[r2SCAN+D3(BJ)] Zn3SSeTe(100) surface [Imm2], 10.1 Å film: ionisation energy = 5.49 eV
[r2SCAN meta-GGA] GaHf5Sb3 [P6_3/mcm], germanium atom occupying a gallium lattice site, 1 in 4: density of electronic states g(E) within roughly 0.4 eV on either side of the Fermi level = 0.384 states/eV per atom
[rSCAN] InSiS3 [P-31m], aluminum atom occupying a silicon lattice site, 1 in 6 (remark: doubtful: it includes the strain energy of another functional's geometry): substitution energy = 0.18 eV
[GGA-PBEsol] Sr3NBi(11-20) surface [P6_3/mmc], 10.9 Å film: E_surf = 0.70 J m⁻²
[GGA-PBEsol] Pt3Co, (111) film, about 11 Å thick, with Zn for the outermost Co: density of electronic states g(E) within roughly 0.2 eV on either side of the Fermi level = 1.284 states/eV per atom, DOS spin polarization near EF = -30.74 %, maximum atom-resolved spin moment = 2.004 μB
[DFT-LDA] Li3Cs2I5(010) surface [C2/m], 4.7 Å film: electron affinity = 1.66 eV
[r2SCAN meta-GGA] LiNaK2Te2 [P-4m2], neutral lithium vacancy, 48-atom cell: mean outward relaxation of the nearest neighbours around the defect = 0.261 Å, largest atomic shift in the host crystal = 0.261 Å
[MS-B86bl] Sn3TiS2Se6 [Cm], sheet, 1 layer: calculated E_gap = 0.31 eV
[r2SCAN meta-GGA] ferroelectric CsH2AsO4: calculated E_gap = 4.81 eV
[r2SCAN meta-GGA] ZnCu2O4 [I4_1/amd], cadmium atom occupying a zinc lattice site, 1 in 4 (remark: not the ground state): a-axis length = 5.894 Å, c-axis lattice parameter = 8.367 Å, average distance from the impurity site to the 4 nearest atoms = 2.098 Å, atomic volume change ΔΩ/Ω0 = 2.876 %
[DFT-LDA] L10 CoPt [P4/mmm]: density of electronic states g(E) within roughly 0.4 eV on either side of the Fermi level = 1.306 states/eV per atom, DOS spin polarization near EF = -37.01 %, maximum atom-resolved spin moment = 1.671 μB; vs experiment: ordered moment = 1.7 μB (for Co, on a powder)
[HSE06+D3] Ga2Te5 [C2/m], sheet, 2 layers: electron affinity = 3.91 eV
[r2SCAN meta-GGA] ReWCr10 [P-1]: bulk elastic modulus = 289 GPa
[PET-OMat-S (machine-learned potential)] Ga4Ag2As2Se3S [C2]: volume per atom = 24.6 Å3/atom
[r2SCAN meta-GGA] FeAcNaH6 [P3m1], neutral actinium vacancy, 54-atom cell, from the pure elements: defect formation enthalpy ΔHf = 5.18 eV
[HSE06 hybrid DFT] Ga2ZnAu2La(11-20) surface [P-3m1], 4.4 Å film: density of electronic states g(E) within roughly 0.2 eV on either side of the Fermi level = 0.579 states/eV per atom
[HISS] InCu10La [Pmmm], neutral copper vacancy (site 4 of 5), 24-atom cell: density of electronic states g(E) within roughly 0.4 eV on either side of the Fermi level = 0.305 states/eV per atom
[GGA-PBEsol] LaRhSn3 [I4mm]: volume per atom = 24.5 Å3/atom
[PET-OMat-S (machine-learned potential)] Al12V [Im-3], gallium atom occupying an aluminum lattice site, 1 in 24: substitution energy = 0.10 eV
[HSE06 hybrid DFT] Mg9LaGa3 [P-1], Ag substituting for Mg (12-fold site), 1 in 18: density of electronic states g(E) within roughly 0.4 eV on either side of the Fermi level = 0.324 states/eV per atom
[r2SCAN meta-GGA] CuO [I4/m]: density of electronic states g(E) within roughly 0.4 eV on either side of the Fermi level = 0.539 states/eV per atom
[r2SCAN meta-GGA] AgLa2Sr(110) surface [P4mm], 5.3 Å film: E_vac − EF = 2.53 eV
[r2SCAN meta-GGA] LaBa3O4 [C2/m]: a-axis length = 12.76 Å, b-axis length = 3.808 Å, c-axis lattice parameter = 6.682 Å, crystal density = 6.401 g/cm³, average nearest-neighbor distance = 2.586 Å, lattice parameter β (conventional cell) = 100.7 degrees
[HISS] W2VGeSi5 [I4mm], tantalum atom occupying a vanadium lattice site, 1 in 4: density of electronic states g(E) within roughly 0.4 eV on either side of the Fermi level = 0.172 states/eV per atom
[PET-OMat-S (machine-learned potential)] YInS2 [R3m]: bulk elastic modulus = 39 GPa
[SCAN] C15b Ni4LaMg: density of electronic states g(E) within roughly 0.4 eV on either side of the Fermi level = 0.808 states/eV per atom
[r2SCAN meta-GGA] WBa2O5 [Pnma], copper atom occupying a tungsten lattice site, 1 in 4: M_tot per cell = 1 μB, maximum atom-resolved spin moment = 0.627 μB
[rVV10] UNI [P4/nmm]: a-axis length = 3.947 Å, c-axis lattice parameter = 9.427 Å, crystal density = 8.570 g/cm³, average nearest-neighbor distance = 2.669 Å, average interlayer spacing = 9.427 Å; vs experiment: a = 3.99, c = 9.2 Å
[TASK] TlRbI2(11-20) surface [R3m], 14.7 Å film: ionisation energy = 5.43 eV
[HSE06 hybrid DFT] ZrTaC [C2/m]: calculated E_gap = 0.00 eV
[r2SCAN+D3(BJ)] tetragonal BiOCl, sheet, 2 layers: electron affinity = 4.64 eV
[HSE06 hybrid DFT] W4VTa [P4/mmm]: density of electronic states g(E) within roughly 0.2 eV on either side of the Fermi level = 0.389 states/eV per atom